HfSb2 (I4/mcm), Zr substitutional on Hf (Zr_Hf), 1 in 8 by PET-MAD-S 1.6 (machine-learned potential) → substitution energy -0.5 eV
wolframite-type NiO4W by HSE06 (remark: not the ground state) → a-axis lattice constant 4.615 Å, unit cell dimension b 5.674 Å, cell length c 4.903 Å, β angle of the conventional unit cell 89.99 ° [measured: a = 4.599, c = 4.907 Å (monoclinic wolframite, diffraction, on the paper's own axes)]
LiAuS2 (C2/m), (100) surface, 13.4 Å film by HSE06 → calculated direct band gap 2.013 eV
F6MoZn(11-20) slab (R-3), 5.2 Å film by r²SCAN+rVV10 → maximum local spin moment 1.162 Bohr magnetons
IrPSb(010) slab (P2_1/c), 6.2 Å film by r2SCAN → calculated band-gap energy 0.6 eV
AsP (R-3m), S substitutional on P (S_P), 1 in 26 by rVV10 → substitution energy 0.4 eV
BaPbMgF6 (Cmcm) by SevenNet-0 (machine-learned potential) → maximum phonon frequency at Γ (simulation cell) 487.9 1/cm
CuSnSb (P3m1), neutral Sn interstitial, 27-atom cell, from the pure elements by LDA (remark: doubtful: it includes the strain energy of another functional's geometry) → formation enthalpy -0.9 eV
Ba2Se4Ti, (100) surface slab, about 7 Å thick (on the ordered crystal's own axes) by HISS → calculated band-gap energy 0.6 eV
GaGeRu4Zn2 (P4/mmm), neutral antisite Ge on the Ru sublattice (Ge_Ru), 32-atom cell by r2SCAN → average outward breathing displacement of the defect's nearest neighbours 0.101 Å, maximum host-atom displacement 0.182 Å
NbRu3Si2 (P4/mmm), neutral Ru vacancy (14-fold site), 24-atom cell by r2SCAN → average outward breathing displacement of the defect's nearest neighbours -0.006 Å, maximum host-atom displacement 0.152 Å
SSc2Si, (11-20) surface slab, about 7 Å thick ({110} on the underlying cubic axes), with Y for the outermost Sc by PBEsol → electron work function 3.6 eV